Task: estimate the hybrid DFT (HSE06) result for AgTi5 [P-6m2].
Answer: calculated bandgap energy 0.0 eV

Task: estimate the DFT (r2SCAN) result for RuNi2Cu [P-6m2, #187] (-0.5% biaxial strain parallel to (11-20)).
Answer: calculated bandgap energy 0.0 eV

Q: What does evGW0@r²SCAN give for Rb2AlH5 [P4/mmm, #123]?
A: The calculated bandgap energy is 4.9 eV.

Q: What does hybrid DFT (HSE06) give for LaEuPd6Au4 [Immm]?
A: The calculated bandgap energy is 0.0 eV.

Task: estimate the hybrid DFT (HSE06) result for MgLaNS [P4/mmm, #123].
Answer: calculated bandgap energy 1.2 eV

Q: What does hybrid DFT (HSE06) give for PbGe2 [P-3m1, #164]?
A: The calculated bandgap energy is 0.0 eV.

Q: What does DFT (r2SCAN) give for NiAs-type vanadium phosphide (initial structure: NiAs type)?
A: The calculated bandgap energy is 0.0 eV.

In the lab, ZnSe (F-43m) shows a band gap of 2.67 eV (300 K, direct).
Task: estimate the hybrid DFT (HSE06) result for ZnSe (zinc selenide) [P4_2/mnm, #136].
Answer: calculated bandgap energy 2.6 eV

Q: What does hybrid DFT (HSE06) give for Ta2VCo2Cu [C2/m, #12]?
A: The calculated bandgap energy is 0.0 eV.

Task: estimate the WC result for isoferroplatinum (FePt3) (+1.6% equibiaxial strain in (001), other strain components zero) (remark: not the ground state).
Answer: calculated bandgap energy 0.0 eV

Task: estimate the HSEsol result for SnCo3Ge2 [P6/mmm, #191].
Answer: calculated bandgap energy 0.0 eV

As measured, Te (P3121) at ambient pressure has a band gap of 0.33 eV (0 K).
Task: estimate the DFT (r2SCAN) result for Te (tellurium) [P3_121, #152] (external pressure of 2 GPa).
Answer: calculated bandgap energy 0.2 eV

Q: What does HISS give for ScTa2Ru3 [P4/mmm, #123] (fixed LaTa2Ru3 cell)?
A: The calculated bandgap energy is 0.0 eV.

Task: estimate the TM result for NiCu3In2 [P-3m1].
Answer: calculated bandgap energy 0.0 eV

Q: What does r²SCAN0 give for Be2Zn3SSe4 [R3m] (at 2 GPa)?
A: The calculated bandgap energy is 4.2 eV.

Q: What does hybrid DFT (HSE06) give for LaInS3 [Pnma, #62]?
A: The calculated bandgap energy is 2.4 eV.

Experiment gives RuGe (P213) a band gap of 0.15 eV (B20 cubic, ceramic, electrical resistivity).
Task: estimate the LDA (VWN) result for B20 RuGe [P213] (remark: doubtful: the gap is so narrow that the bands may be crossed or inverted).
Answer: calculated bandgap energy 0.1 eV

Q: What does HSE06+D3 give for HfCl2Br2 [P2/c]?
A: The calculated bandgap energy is 4.6 eV.

Q: What does rMS-RPBEl give for ordered Ba2InAl0.5Ga0.5O5 [Imm2, #44]?
A: The calculated bandgap energy is 1.8 eV.

Q: What does DFT-PBEsol give for Al4InNAs4 [Imm2, #44]?
A: The calculated bandgap energy is 0.2 eV.

Q: What does hybrid DFT (HSE06) give for WRh2Ni [I4/mmm, #139]?
A: The calculated bandgap energy is 0.0 eV.

Task: estimate the M06-SX result for Li2HgSe [Fm-3m, #225].
Answer: calculated bandgap energy 0.3 eV

Q: What does HSE06+D3(BJ) give for Te4As3PI4 [P3m1, #156] (+2.4% strain along the [1-100] axis, no transverse cell relaxation)?
A: The calculated bandgap energy is 1.3 eV.

Task: estimate the DFT (r2SCAN) result for HgSn4SeTe4 [I4mm, #107].
Answer: calculated bandgap energy 0.0 eV